## Ga₆PAs₅ [P3m1]
MACE-MPA-0 (machine-learned potential) results
atomic volume: 23 A^3/atom

## BaMgTa₂N₄ [I4̄m2]
PET-OMat-S (machine-learned potential) results
atomic volume: 14 A^3/atom

## Ag2CuGe [P3m1], at 5 GPa
vdW-DF2 results
atomic volume: 17 A^3/atom

## Sn2GeSi [P-4m2], +1% biaxial strain in the (001) plane
PBE+D3 results
atomic volume: 29 A^3/atom

## cubic Ba₂BiTaO₆ [Fm3̄m], +1% biaxial strain in the (110) plane
DFT (PBEsol) results
atomic volume: 16 A^3/atom

## Sn₂TeS [P4/mmm]
DFT (PBE) results
atomic volume: 30 A^3/atom

## Al₈C₄S₃O [R3m], +0.5% biaxial strain in the (0001) plane
DFT (PBEsol) results
atomic volume: 15 A^3/atom

## CrTiHfN₃ [P3m1], -1% biaxial strain in the (0001) plane
DFT (PBE) results
atomic volume: 10 A^3/atom

## tetragonal calcium titanium oxide [I4/mcm], -2.4% biaxial strain in the (001) plane
SevenNet-l3i5 (machine-learned potential) results
atomic volume: 11 A^3/atom
lab value: unstrained CaTiO3 (I4/mcm): volume = 11.76 Å³/atom (298 K, diffraction)

## Cs₂RuCl₆ (cesium hexachlororuthenate) [Fm3̄m]
DFT (PBEsol) results
atomic volume: 29 A^3/atom

## Ti₄C₃N [Pm3̄m], -1.5% uniaxial strain along [001]
DFT (PBEsol) results
atomic volume: 10 A^3/atom

## SnSiO₄ [P2]
DFT (PBEsol) results
atomic volume: 14 A^3/atom